{"compound": "δ-niobium nitride", "method": "r²SCAN", "cell volume per atom [Å^3/atom]": 11.0, "expt.": "volume = 10.52 Å³/atom (diffraction)"}
{"compound": "Ti2NbN3", "space_group": "#63", "method": "PBEsol", "formation energy [eV atom⁻¹]": -1.71}
{"compound": "Ge9Si", "space_group": "#119", "system": "biaxially strained by +1.2% in the (001) plane", "method": "Tersoff (force field)", "strain energy per atom [meV/atom]": 3.030, "mean biaxial stress (tension positive) [GPa]": 1.781}
{"compound": "TaNbAsP", "space_group": "#44", "system": "-0.8% uniaxial deformation along [010]", "method": "r²SCAN", "calculated energy band gap [eV]": 0.00}
{"compound": "Mg2TlCd", "space_group": "#216", "method": "MS2", "DOS within ~0.2 eV of EF [states/eV per atom]": 0.449}
{"compound": "Sr2SnRuO6", "space_group": "#87", "method": "SCAN", "remark": "doubtful: the run may have ended in a false, metastable or unconverged electronic or spin state", "DOS within ~0.2 eV of EF [states/eV per atom]": 0.487, "spin polarization near EF [%]": 20.87, "maximum local spin moment [μB]": 0.433}
{"compound": "WTiO4", "space_group": "#65", "system": "+4.5% uniaxial deformation along [100]", "method": "PET-OMAD-S (machine-learned potential)", "cell volume per atom [Å^3/atom]": 11.0}
{"compound": "Cd2TeSe", "space_group": "Cm", "system": "+3% uniaxial strain along [010], other dimensions held", "method": "r²SCAN", "calculated energy band gap [eV]": 0.86}
{"compound": "MoVC", "space_group": "#156", "method": "PBE", "ab-plane ρ × λ [10⁻¹⁶ Ω m²]": 10.74, "ρ0λ along c [10⁻¹⁶ Ω m²]": 8.358}
{"compound": "Ag3Cl2Br", "space_group": "#187", "method": "revPBE+D3(BJ)", "formation energy [eV atom⁻¹]": -0.43}
{"compound": "Sn4Se5S3", "space_group": "Cm", "method": "PET-MAD-S 1.6 (machine-learned potential)", "frequency of the lowest Γ-point optical mode (negative values denote imaginary frequencies) [cm^-1]": 55.49}
{"compound": "Mg3CuO4", "space_group": "#221", "method": "LDA", "DOS within ~0.4 eV of EF [states/eV per atom]": 0.167}
{"compound": "CrNb3C2N2", "space_group": "#187", "method": "PBE", "remark": "not the ground state", "DOS within ~0.2 eV of EF [states/eV per atom]": 0.530, "spin polarization near EF [%]": 13.51, "maximum local spin moment [μB]": 1.669}
{"compound": "Sn3Ge4SeTe6", "space_group": "#8", "system": "biaxially strained by -1% in the (001) plane", "method": "r²SCAN", "lattice parameter along the a axis [angstrom]": 7.773, "lattice parameter b [angstrom]": 4.237, "cell length c [angstrom]": 25.10, "density ρ [g/cm3]": 6.057, "average nearest-neighbor distance ⟨dNN⟩ [angstrom]": 2.847, "minimum first-shell distance around Se [angstrom]": 2.623}
{"compound": "InBP2", "space_group": "#115", "system": "biaxially strained by +1.5% in the (001) plane", "method": "PET-OMAD-S (machine-learned potential)", "cell volume per atom [Å^3/atom]": 17.8}
{"compound": "MgHg2Zn3Se6", "space_group": "#157", "method": "PBE", "calculated energy band gap [eV]": 0.71}
{"compound": "Ta2NbCrN4", "space_group": "P3m1", "system": "-0.75% biaxial strain in the (11-20) plane", "method": "PBE", "out-of-plane strain ε⊥ for the (11-20) orientation [%]": 0.816}
{"compound": "ZnMn2Se4", "space_group": "#227", "method": "MACE-MPA-0 (machine-learned potential)", "formation energy [eV atom⁻¹]": -0.53}
{"compound": "B2 MgAu", "method": "PET-MAD-S 1.6 (machine-learned potential)", "polycrystalline longitudinal elastic wave velocity vl [km/s]": 3.319, "transverse acoustic velocity vT in polycrystalline form [km/s]": 1.670, "ΘD (elastic) [K]": 214.2}
{"compound": "TaNb4C5", "space_group": "#187", "method": "r²SCAN+rVV10", "calculated energy band gap [eV]": 0.00}
{"compound": "WTi2SnS8", "space_group": "C2/m", "system": "+2% uniaxial strain along [001], other dimensions held", "method": "GFN1-xTB (tight binding)", "DOS within ~0.4 eV of EF [states/eV per atom]": 0.577, "strain energy per atom [meV/atom]": 1.610, "σ (uniaxial, tension positive) [GPa]": 1.600}
{"compound": "half-Heusler HfCoBi", "space_group": "#216", "method": "r²SCAN", "electron band mass [m₀]": 1.38}
{"compound": "W3MoSe6Te2", "space_group": "#25", "system": "+2% uniaxial deformation along [001]", "method": "PET-OMat-S+D3(BJ) (machine-learned potential)", "strain energy per atom [meV/atom]": 3.890, "σ (uniaxial, tension positive) [GPa]": 2.896}
{"compound": "zincblende copper(I) chloride", "space_group": "#216", "system": "(110)-plane biaxial strain: +1.5%, cell clamped out of plane", "method": "PBE", "calculated minimum direct band gap [eV]": 0.464, "expt.": "unstrained CuCl (F-43m): band gap = 3.4 eV (direct)"}